Calculated properties

[PBE] Sc3Ga2AlN6 in Cm, #8, Va_Ga^0 (site 2 of 2), cell size N_atoms = 36: max. atomic spin moment ms = 0.558 Bohr magnetons
[PBE] YLuO3 in P3m1, #156, Ti_Y, site fraction 1/6: max. atomic spin moment ms = 0.837 Bohr magnetons
[PBEsol] Cu3In2GaSe6 in P-4m2, #115, Va_In^0, cell size N_atoms = 24: max. atomic spin moment ms = 0.093 Bohr magnetons
[LAK] MnS (manganese sulfide) in R-3m, #166: max. atomic spin moment ms = 4.361 Bohr magnetons; vs experiment: MnS (α, Fm-3m): ordered moment 5 μB (for Mn, 4.2 K)
[r²SCAN] Na3BiO4 in P2/c, #13, Va_Bi^0, cell size N_atoms = 32 (remark: doubtful): max. atomic spin moment ms = 0.822 Bohr magnetons
[r²SCAN+rVV10] H2NiO2 in P-3m1: max. atomic spin moment ms = 1.687 Bohr magnetons; vs experiment: ordered moment 2 μB (beta, brucite type, powder, for Ni, neutron diffraction)
[mBJ] HgMgSe2 in P3m1, #156, Au_Mg, site fraction 1/9: max. atomic spin moment ms = 0.259 Bohr magnetons
[LDA] NiIBr in R3m, sheet, 1 layer: max. atomic spin moment ms = 1.234 Bohr magnetons
[PBEsol] Ca6CoNiTi2O12 in R32, #155: max. atomic spin moment ms = 2.467 Bohr magnetons, formation energy referenced to the R-3c phases of Ca3NiTiO6 and Ca3CoTiO6 = 0.587 meV per atom
[LAK] VHf2NbO8 in I-4, #82: max. atomic spin moment ms = 1.840 Bohr magnetons
[r²SCAN] ZrVSe4 in Pc, #7, (010)-oriented surface, 6.3 Å thin film: max. atomic spin moment ms = 1.156 Bohr magnetons
[PBE] Y2TiNiO6 in P2_1/c, #14: max. atomic spin moment ms = 1.527 Bohr magnetons, formation energy referenced to the Pnma phases of YTiO3 and YNiO3 = -163.3 meV per atom
[HSE06] CuCrBr4 in P2/m, #10, 2D sheet, 1-layer: max. atomic spin moment ms = 2.987 Bohr magnetons
[PBEsol] Li2MnF6 (lithium hexafluoromanganate(IV)) in P4_2/mnm, #136, Va_F^0 (site 1 of 2), cell size N_atoms = 36 (remark: doubtful): max. atomic spin moment ms = 3.557 Bohr magnetons
[PBE] Ge3Si3N8 in Cc, V substituting for Ge (site 2 of 3), 1 in 6: max. atomic spin moment ms = 0.894 Bohr magnetons
[PBEsol] MgAl2O4 in Imma, neutral Mg vacancy, 28-atom cell: max. atomic spin moment ms = 0.292 Bohr magnetons
[PBEsol+U] VCrO2Cl2 in Pmm2, #25: max. atomic spin moment ms = 2.569 Bohr magnetons
[PBE] EuCo2Si2 in I4/mmm, #139, (101)-oriented surface, 10.9 Å thin film: max. atomic spin moment ms = 6.489 Bohr magnetons
[vdW-DF] spinel cobalt(II,III) oxide (remark: not the ground state): max. atomic spin moment ms = 2.349 Bohr magnetons; vs experiment: ordered moment 3.26 μB (for Co²⁺ on the tetrahedral site, at 4.2 K, by neutron diffraction)
[LDA] Mn2SeSO8 in Amm2, #38: max. atomic spin moment ms = 4.287 Bohr magnetons
[PBEsol] TiVO3 in R3c, #161 (remark: not the ground state; doubtful: the moment doesn't fit the electron count, so bands are partly filled on this k-mesh): max. atomic spin moment ms = 1.010 Bohr magnetons
[r²SCAN+rVV10] NiClI in R3m, #160, 2D sheet, 3-layer stack: max. atomic spin moment ms = 1.454 Bohr magnetons
[LDA] MnBi2Te4 in R-3m, #166, 2D sheet, 1-layer: max. atomic spin moment ms = 4.586 Bohr magnetons
[revPBE] TiZr2NbO8 in Pmmm, #47: max. atomic spin moment ms = 0.284 Bohr magnetons
[LDA] ScAl3N4 in P3m1, #156, Cd_Al (site 1 of 3), site fraction 1/12: max. atomic spin moment ms = 0.301 Bohr magnetons
[HSE03] CrTiHfN3 in Imm2, #44, (010)-oriented surface, 8.6 Å thin film (remark: doubtful): max. atomic spin moment ms = 3.509 Bohr magnetons
[HSE06] Ti2WVO8 in Cm, #8: max. atomic spin moment ms = 1.462 Bohr magnetons
[HSE06] ZnNi3O4 in Pm-3m (remark: not the ground state): max. atomic spin moment ms = 1.725 Bohr magnetons
[HSE06] KTiSe2 in R3m, #160: max. atomic spin moment ms = 0.878 Bohr magnetons
[PBE] CrSiS3, 2D sheet (remark: not the ground state): max. atomic spin moment ms = 2.756 Bohr magnetons
[PBEsol] GaBP2 in R3m, #160, Va_P^0 (next to 3 B and 1 Ga), cell size N_atoms = 28: max. atomic spin moment ms = 0.084 Bohr magnetons
[PBE] cubic Laves phase Mg2Pr, Mg_Pr^0, cell size N_atoms = 24: max. atomic spin moment ms = 2.448 Bohr magnetons